CaSnTi₂O₆ (Amm2) by MACE-MPA-0 (machine-learned potential) → volume 13.5 Å³ per atom
mercury thiogallate (Aem2) by SevenNet-l3i5 (machine-learned potential) → volume 23.7 Å³ per atom; vs lab value: HgGa2S4 (I-4): volume = 22.21 Å³/atom (diffraction)
PdAuSn₆Bi₂ (P2), (100)-plane biaxial strain: +1.2% by GGA-PBEsol → volume 25.5 Å³ per atom
SrPbTi₂O₆ (P4/mmm), (001)-plane biaxial strain: +0.75% by GGA-PBEsol → volume 12.0 Å³ per atom
Ba₂PbNb₃O₉ (P4/mmm) by SevenNet-0 (machine-learned potential) → volume 14.2 Å³ per atom
Cs2Ag2TiSe4 (P42/mcm) by PET-MAD-S 1.6 (machine-learned potential) → volume 30.6 Å³ per atom
magnesium orthogermanate (P-3m1), (0001)-plane biaxial strain: +0.5% by GGA-PBE → volume 11.5 Å³ per atom; vs lab value: unstrained Mg2GeO4 (Fd-3m): volume = 10.01 Å³/atom (diffraction)
AuAsF₄ (Cmmm) by rev-vdW-DF2 → volume 16.6 Å³ per atom